DFT results

Within HSE06, SnSiC2 (P3m1) (+2.4% biaxial strain in the (0001) plane) is found to have a calculated lowest direct bandgap of 2.509 eV. Zr3Si3N8 (P-6) (on the lattice of Ge3Si3N8) was studied in HSE06@PBE, where its calculated lowest direct bandgap equals 2.147 eV. Within HSE06@PBE, Cd3TeS2 (Cmc21) (+1.2% uniaxial strain along [100]) is found to have a calculated lowest direct bandgap of 1.733 eV. Experiment gives unstrained AlN (wurtzite, P63mc) a band gap of 6.2 eV (300 K, direct). Within PBE, wurtzite AlN (P63mc) (+2.25% shear strain between [1-100] and [0001]) is found to have a calculated lowest direct bandgap of 4.025 eV. When SnO2 (rutile, P42/mnm) is measured, the band gap is 3.8 eV (powder, UV-vis-NIR diffuse reflectance). SnO2 (P6222) was studied in LDA, where its calculated lowest direct bandgap equals 1.776 eV. Measurements on AlSb (F-43m) find a smallest direct gap of 2.22 eV (300 K, optical). zinc-blende AlSb was studied in LDA, where its calculated lowest direct bandgap equals 1.070 eV. Within PBE+SOC, löllingite-type RuAs2 (-0.75% uniaxial strain along [010]) is found to have a calculated lowest direct bandgap of 0.774 eV. HfZrO4 (P-4m2) (-0.8% biaxial strain in the (001) plane) was studied in HSE06@PBE, where its calculated lowest direct bandgap equals 6.412 eV. vacancy-ordered double perovskite Cs2TiCl6 was studied in PBE0, where its calculated lowest direct bandgap equals 4.412 eV. Pb2BiNbO6 (Amm2) (-3% biaxial strain in the (010) plane, other dimensions held) was studied in optB86b-vdW, where its calculated lowest direct bandgap equals 1.782 eV. In the lab, SiO2 (P42/mnm) shows an optical gap of 8.75 eV (single crystal, 290 K, optical absorption threshold). Within PBE0, alpha-cristobalite SiO2 (P41212) is found to have a calculated lowest direct bandgap of 8.068 eV. Within HSEsol, Li3SrAlTe4 (P-43m) (-2% biaxial strain in the (001) plane) is found to have a calculated lowest direct bandgap of 2.149 eV. As measured, BaTiO3 (P4mm) has a smallest direct gap of 3.05 eV (298 K, optical absorption). Within HSE06, rhombohedral BaTiO3 is found to have a calculated lowest direct bandgap of 4.487 eV. TiSiC2 (P3m1) (-1% uniaxial strain along [0001]) was studied in HSE06, where its calculated lowest direct bandgap equals 2.253 eV. Bi2SbTe3 (P3m1) was studied in HSE06 (remark: doubtful: the gap is so narrow that the bands may be crossed or inverted), where its calculated lowest direct bandgap equals 0.172 eV. Cs2CaSnBr6 (P4/mmm) (at 1 GPa) was studied in HSE06@PBE, where its calculated lowest direct bandgap equals 1.597 eV.